optB88-vdW run on HfZr3N4 [C2/m], nitrogen-site carbon (next to 1 Hf and 5 Zr), 25% C doping finished: N(E) within ~0.4 eV of EF = 0.287 states/eV per atom
DFT-PBEsol run on HfFeCo4 [F-43m], neutral hydrogen interstitial, 24-atom supercell, elemental reference states finished: defect formation energy = 0.05 eV
hybrid DFT (HSE06) run on Al2Si2S3O3 [P1] finished: density ρ = 2.943 g cm⁻³, avg. NN distance rNN = 1.855 Å, lattice parameter a = 5.237 Å, unit-cell edge length b = 5.259 Å, lattice parameter c = 6.053 Å, mean nearest-neighbour distance of O = 1.672 Å
DFT (r2SCAN) run on Ta3Si [I-4] finished: N(E) within ~0.4 eV of EF = 0.601 states/eV per atom
DFT-PBEsol run on Na2Li2NpO5 [Cm], Pt substituting for Na (site 1 of 2), 1 in 8 finished: lattice parameter a = 10.46 Å, unit-cell edge length b = 4.434 Å, lattice parameter c = 7.521 Å, average distance from the dopant site to its 6 nearest neighbors = 2.337 Å, relative variation of the volume per atom = 1.444 %
hybrid DFT (HSE06) run on PbBi2Po4 [R-3m], sheet, 2L finished: valence band maximum below the vacuum level = 4.93 eV
DFT (r2SCAN) run on Ca3RuFe2O9 [P-3m1] finished: density ρ = 4.777 g cm⁻³, avg. NN distance rNN = 2.053 Å, lattice parameter a = 5.383 Å, lattice parameter c = 6.608 Å, mean Ca–neighbor distance (12 nearest neighbors) = 2.693 Å
DFT (r2SCAN) run on Y2Au2Pb [P42/mnm], lead-site silver, 1 out of 8 finished: substitution energy = 0.61 eV
DFT (LDA) run on CoCuIn3 (11-20) surface [P3m1], t_film = 6.6 Å (remark: doubtful: it includes the strain energy of another functional's geometry) finished: surface formation energy = 1.28 J m-2
MACE-MPA-0 (machine-learned potential) run on Nb2MoW5 [Immm] finished: mean atomic volume = 16.4 Å³ per atom
hybrid DFT (HSE06) run on Mg9Si5 [P63/m] finished: enthalpy of formation = -0.13 eV atom⁻¹
DFT (r2SCAN) run on Ru5Sn7 [I4mm] (remark: doubtful: the average over energy may be far from the value at the Fermi level itself, and can even change the other way) finished: N(E) within ~0.4 eV of EF = 0.662 states/eV per atom
DFT (r2SCAN) run on Nb2AlSb3 [P-4m2], neutral Al-on-Sb antisite (8-fold site), 24-atom cell finished: N(E) within ~0.4 eV of EF = 0.333 states/eV per atom
hybrid DFT (HSE06) run on PbCdSnTe3 (010) surface [Imm2], t_film = 12.6 Å finished: calculated Eg^dir = 0.387 eV
r2SCAN+SOC run on Mg4YPt5 (101) surface [P4/mmm], t_film = 9.8 Å finished: work function Φ = 3.86 eV
HSE06+D3(BJ) run on WMoS4 [P-6m2], sulfur-site tellurium (next to 3 Mo), 1 out of 16 finished: calculated largest energy gap near the Fermi level = 1.179 eV, calculated gap between the highest occupied and lowest unoccupied levels = 1.179 eV [observed: undoped WMoS4 (alloy, P63/mmc): band gap = 1.4 eV (photoluminescence at ambient conditions)]
HSEsol run on Na2TiO3, (001) film, thickness ≈ 8 Å, Li substituted for the outermost Na finished: electron affinity = 2.13 eV
DFT (r2SCAN) run on Mo2STe3 [C2/m], sheet, 2L finished: calculated band-gap energy = 0.73 eV
DFT (r2SCAN) run on BeAg2SnS4 (100) surface [I-4], t_film = 5.6 Å finished: valence band maximum below the vacuum level = 5.82 eV
DFT (r2SCAN) run on AuAgCuIn3 [C2/m], neutral antisite gold on the silver sublattice, supercell size: 36 atoms finished: N(E) within ~0.4 eV of EF = 0.323 states/eV per atom
DFT (r2SCAN) run on Hf5Ti3C8 [Cm], carbon-site boron (site 4 of 8), 1 out of 24 finished: N(E) within ~0.4 eV of EF = 0.156 states/eV per atom
r2SCAN+rVV10 run on VSnO4 [Cmmm] finished: mean atomic volume = 10.9 Å³ per atom
HSE12 run on LiCrGe2O6 [C2/c] finished: calculated band-gap energy = 5.42 eV
DFT (LDA) run on Fe6Co [R-3] (remark: doubtful: it includes the strain energy of another functional's geometry) finished: enthalpy of formation = 0.02 eV atom⁻¹
GAM run on Sc5Bi2Sb2Te [C2/m] (remark: doubtful: it includes the strain energy of another functional's geometry) finished: mixing enthalpy with respect to I4/m Sc5Bi4Te and I4/m Sc5Sb4Te = 2.279 meV atom⁻¹
hybrid DFT (HSE06) run on SrTiSn3 [P63/mmc], (11-20) surface, 3.5 Å film finished: work function Φ = 4.37 eV
DFT-PBEsol run on NiCu2Al [P4/mmm], Ge substituting for Al, 1 in 8 finished: N(E) within ~0.4 eV of EF = 0.432 states/eV per atom
hybrid DFT (HSE06) run on CsLiFeS2 [Cmme], sulfur-site arsenic, 1 out of 12 finished: net magnetic moment of the simulation cell (spin only) = 25 μB, maximum atom-resolved spin moment = 3.681 μB
WC run on Mn2FeGe [F-43m] (remark: doubtful) finished: net magnetic moment μ = 0.52 μB per atom
DFT (r2SCAN) run on NaScBi2O6 [R3], neutral oxygen interstitial, 30-atom supercell, elemental reference states finished: defect formation energy = 0.87 eV
MS0 run on Hf4Co7Ge6 [Im-3m], cobalt-site vanadium (6-fold site), 1 out of 14 finished: N(E) within ~0.4 eV of EF = 0.496 states/eV per atom
PET-MAD-S 1.6 (machine-learned potential) run on MgS (magnesium monosulfide) [I-43m] finished: mean atomic volume = 28.5 Å³ per atom [observed: MgS (Fm-3m): volume = 17.61 Å³/atom (diffraction)]